DFT results

DFT (PBEsol) run on ReO3-type WO₃, biaxially strained by +2% in the (110) plane, cell otherwise fixed (remark: without LO-TO splitting) finished: top zone-centre optical mode = 548 cm-1
DFT (PBE) run on GaN (remark: without LO-TO splitting) finished: top zone-centre optical mode = 677 cm-1 [experiment: highest zone-centre phonon = 692 cm⁻¹ (300 K, inelastic x-ray scattering)]
DFT (PBE) run on ordered Sn₀.₅Si₀.₅C (space group P3m1) (remark: without LO-TO splitting) finished: top zone-centre optical mode = 831 cm-1
DFT (r2SCAN) run on LiGa₃ (space group Pm3̄m) (remark: without LO-TO splitting) finished: top zone-centre optical mode = 317 cm-1
PBE+D3 run on LiAgClBr (space group P4/mmm), biaxially strained by +2.4% in the (100) plane (remark: without LO-TO splitting) finished: top zone-centre optical mode = 160 cm-1
DFT (PBEsol) run on SrCd3F8 (space group Pm-3m) (remark: without LO-TO splitting) finished: top zone-centre optical mode = 389 cm-1
DFT (PBEsol) run on ordered AlSb₀.₇₅P₀.₂₅ (space group P4̄3m), +3% strain applied along the [111] axis (remark: without LO-TO splitting) finished: top zone-centre optical mode = 358 cm-1
RPBE run on β-tridymite SiO₂ (space group P6₃/mmc), +1.6% strain along the [0001] axis, no transverse cell relaxation (remark: without LO-TO splitting) finished: top zone-centre optical mode = 1176 cm-1 [experiment: unstrained SiO2 (P42/mnm): highest zone-centre phonon = 966.2 cm⁻¹ (Raman)]
PBE+D3(BJ) run on ordered InSe₀.₅S₀.₅ (space group P6̄m2) (remark: without LO-TO splitting) finished: top zone-centre optical mode = 274 cm-1
PET-OMat-S (machine-learned potential) run on Ti₂NbVSi₄ (space group Pmm2) (remark: without LO-TO splitting) finished: top zone-centre optical mode = 397 cm-1
PET-OMat-S (machine-learned potential) run on Sb₂SeTe₂, 2D form (remark: without LO-TO splitting) finished: top zone-centre optical mode = 174 cm-1
SevenNet-l3i5 (machine-learned potential) run on ordered Sc₀.₂₅Ga₀.₇₅N (space group Pm3̄m), biaxially strained by +1.5% in the (110) plane (remark: without LO-TO splitting) finished: top zone-centre optical mode = 539 cm-1
DFT (PBEsol) run on Ca2HfSnO6 (space group Amm2) (remark: without LO-TO splitting) finished: top zone-centre optical mode = 817 cm-1
DFT (PBEsol) run on InGa₂N₂Sb (space group Imm2) (remark: without LO-TO splitting) finished: top zone-centre optical mode = 635 cm-1
MACE-MPA-0 (machine-learned potential) run on lonsdaleite Ge (remark: without LO-TO splitting) finished: top zone-centre optical mode = 275 cm-1 [experiment: highest zone-centre phonon = 299 cm⁻¹ (4-layer polytype, powder, Raman)]
PET-OMAD-S (machine-learned potential) run on ordered Sn₀.₅Si₀.₅ (space group Pmma) (remark: without LO-TO splitting) finished: top zone-centre optical mode = 420 cm-1
MACE-MPA-0 (machine-learned potential) run on Fe₄Pt₅Ni₇ (space group P4̄m2) (remark: without LO-TO splitting) finished: top zone-centre optical mode = 243 cm-1
PET-MAD-S 1.6 (machine-learned potential) run on ordered Sn₀.₁₂₅Si₀.₃₇₅Ge₀.₅ (space group P4̄m2), -1.6% strain applied along the [001] axis (remark: without LO-TO splitting) finished: top zone-centre optical mode = 397 cm-1
SevenNet-l3i5 (machine-learned potential) run on Hf₂TaTiO₈ (space group Pmm2) (remark: without LO-TO splitting) finished: top zone-centre optical mode = 682 cm-1
WC run on Ag₂S (space group Pn3̄m) (remark: without LO-TO splitting) finished: top zone-centre optical mode = 385 cm-1
DFT (PBEsol) run on ZrSnO₄ (space group Cmmm), biaxially strained by -1% in the (010) plane (remark: without LO-TO splitting) finished: top zone-centre optical mode = 767 cm-1
DFT (PBE) run on SiNb₃C₂N₂ (space group P6̄m2) (remark: without LO-TO splitting) finished: top zone-centre optical mode = 704 cm-1
DFT (PBEsol) run on ZrGe₂Si₃N₈ (space group C2) (remark: without LO-TO splitting) finished: top zone-centre optical mode = 939 cm-1
rVV10 run on PaOBr3 (space group C2/m), +1.2% shear strain between [100] and [010] (remark: without LO-TO splitting) finished: top zone-centre optical mode = 554 cm-1